Computed values

Formula & Space group & Case & Method & Calculated band gap Eg [eV] & measured \\
\hline
B2NP & C2/m, No. 12 & - & DFT-r2SCAN & 0.69 & - \\
MnCoPtNi & Pmm2, No. 25 & - & DFT-PBEsol & 0.00 & - \\
LaNbO4 & P-4m2, No. 115 & - & HSE03 & 2.57 & LaNbO4 (monoclinic fergusonite, C2/c): band gap 4.35 eV (powder, UV-vis diffuse reflectance) \\
GeSb2Se4 & I-4m2, No. 119 & at p = 4 GPa & DFT-r2SCAN & 0.00 & - \\
HgTi3 & Pm-3m, No. 221 & - & DFT-PBE & 0.00 & - \\
VRuSi & P-62m, No. 189 & - & r2SCAN+rVV10 & 0.00 & - \\
Co3Ni3Cu2 & Pmm2 & - & DFT-PBEsol & 0.00 & - \\
TaOBr3 & C2/m, No. 12 & - & r2SCAN+D3(BJ) & 2.12 & - \\